Simulation summary

Q: What does revPBE+D3(BJ) give for a neutral Lu vacancy defect in LuF₃ (space group #165) (24-atom simulation cell, F-rich chemical potentials) (remark: doubtful: it includes the strain energy of another functional's geometry)?
A: The formation energy is 2.37 eV.

Q: What does DFT-LDA give for a neutral Al vacancy defect (site 1 of 3) in Ga₄Al₃As₇ (space group #8) (supercell size: 28 atoms)?
A: The mean outward shift of the defect site's first shell of neighbours is -0.296 Å and the largest shift of a host atom is 0.389 Å.

Q: What does DFT (PBEsol) give for Si replacing Ge (next to 5 Ge, 3 Nb and 2 Ta) in Ta₂NbGe₆ (space group #21) (4.17% Si doping)?
A: The density of states within about 0.4 eV of the Fermi level is 0.337 states/eV per atom.

Q: What does DFT (PBEsol) give for Se replacing Bi in In₃AlAs₃Bi (space group #38) (1-in-4 replacement)?
A: The substitution energy is -1.42 eV.

Task: estimate the PBE+D3(BJ) result for the (311) surface of Au (space group Fm-3m) (11.1 Å film).
Answer: work function 5.04 eV
Measurements on Au (Fm-3m) find a work function of 5.1 eV (photoelectric).

Q: What does DFT-LDA give for PtSn₄ (space group #68)?
A: The volume is 22.9 Å³ per atom.
In the lab, it shows a volume of 23.39 Å³/atom (diffraction).

Task: estimate the r²SCAN+D3(BJ) result for the (110) surface of orthorhombic tridymite (SiO2) (space group C2221) (13.1 Å film).
Answer: electron affinity 4.64 eV
When SiO2 (amorphous) is measured, the electron affinity is 0.9 eV (300 K, approximate).

Q: What does DFT (PBEsol) give for MgHg₂ (space group #12)?
A: The density of states within about 0.2 eV of the Fermi level is 0.313 states/eV per atom.

Q: What does AM05 give for MgCrO₄(110) (space group #141) (4.7-Å-thick slab) (remark: doubtful)?
A: The electron affinity is 5.32 eV.

Task: estimate the HSE06 hybrid DFT result for Li4TaBiNb2O12 (space group R3) (remark: doubtful: it includes the strain energy of another functional's geometry).
Answer: energy of mixing from Li2TaNbO6 and Li2BiNbO6 in the R3 structure 1.432 meV/atom

Q: What does DFT (PBE) give for the (110) facet of hawleyite (CdS) (6.3-Å-thick slab)?
A: The ionization energy is 5.89 eV.
Experiment gives CdS (phase not stated) an ionisation energy of 6.7 eV (single crystal, (110) face, 1x1 surface).

Task: estimate the revTPSS result for a neutral Ti-on-Zr antisite defect (8-fold site) in ordered Hf₀.₂₅Zr₀.₅Ti₀.₂₅O₂ (space group #82) (supercell size: 24 atoms).
Answer: calculated widest gap near the Fermi level 2.536 eV and calculated gap between filled and empty levels 2.536 eV